Calculated properties

Crystal & Symmetry & System & Functional & Remark & Result & measured \\
\hline
CsBaBi(100) surface & Pnma & - & r²SCAN+rVV10 & - & ionization energy 2.24 eV & - \\
ordered Hg0.25Cd0.75O & Pmn21 & - & HSE06 & or more & least vertical distance from the electrons' band to the next, near its edge, in HSE06 3 eV & - \\
langasite Ba3Fe3TaSi2O14 & - & - & HSE06 & - & calculated least direct gap 4.34 eV; density 5.17 g/cm³; energy above competing phases -10 meV/atom & - \\
Tl2Ni3F8 & R-3m & - & r²SCAN+U & the magnetic order is undecided & largest atomic moment 1.75 μB; magnetisation 0.33 T; lead of parallel spins over the best other order 0.0 meV per magnetic atom & - \\
As2Se6S(10-1) surface & C2/m & - & r²SCAN+D4 & - & surface energy 0.26 J/m2 & - \\
trigonal Bi2Ge2Te5 & - & - & r²SCAN+rVV10 & - & net moment 0.00 μB/atom & - \\
Nb2PtTe7 & C2/m & - & r²SCAN+D4 & - & volume 27.9 Å³/atom & - \\
Ti6O & P-31m & - & r2SCAN & - & volume 15.2 Å³/atom & volume = 15.43 Å³/atom (diffraction) \\
KC3O4N3 & C2/m & - & r²SCAN+rVV10 & - & volume 11.9 Å³/atom & volume = 12.27 Å³/atom (93 K, diffraction) \\
Ba6Tb2Al4O15 & P2/c & - & r2SCAN & - & bulk modulus 104 GPa & - \\
Ag8In8NTe15 & C2 & - & HSEsol & - & energy of formation -0.27 eV/atom & - \\
Li2MgF4(210) surface & P4122 & - & r2SCAN & - & surface energy 0.71 J/m2 & - \\
Ti7OsS24 & Cm & - & r²SCAN+rVV10 & - & net moment 0.00 μB/atom & - \\
Ca8Ta11PO38 & P2 & (011) surface & r2SCAN & - & surface energy 0.88 J/m2 & - \\
LaYS3(10-3) surface & P21/m & - & r2SCAN & - & surface energy 0.67 J/m2 & - \\
half-Heusler LiMgBi & F-43m & neutral V_Mg defect & r2SCAN & - & change of the net moment by a vacancy 0.00 μB & - \\
YCrTeO6 & P-31c & - & r2SCAN & - & calculated band gap 2.78 eV & - \\
K2ZnTiO4 & Pca21 & - & HSE06 & - & volume 16.1 Å³/atom & - \\
PbGeO4 & I41/a & - & r²SCAN+rVV10 & - & density 8.52 g/cm³; energy above competing phases 74 meV/atom; cohesive energy 4.50 eV/atom & - \\
Al2Si2O7 & C2/c & start: r²SCAN & G₀W₀@r²SCAN & - & least direct gap by G0W0 from r2SCAN 8.87 eV; excess of the least direct gap over the band gap by G0W0 from r2SCAN 0.00 eV & - \\
TiVO3 & R-3 & (01-15) surface & r2SCAN & - & surface energy 1.53 J/m2 & - \\
Ba5Nb2O9(O2) & C2/c & - & r²SCAN+rVV10 & - & energy of formation -3.04 eV/atom & - \\
Sr2Pt7Ga12 & P-6 & Ar_i defect & r2SCAN & - & volume that one added Ar atom takes up 41.0 Å³; change of the cell's net moment with one Ar atom added 0.00 μB & - \\
Tb3Cu4Ge4 & Immm & - & r2SCAN & - & shear modulus 74 GPa; Young's modulus 180 GPa & - \\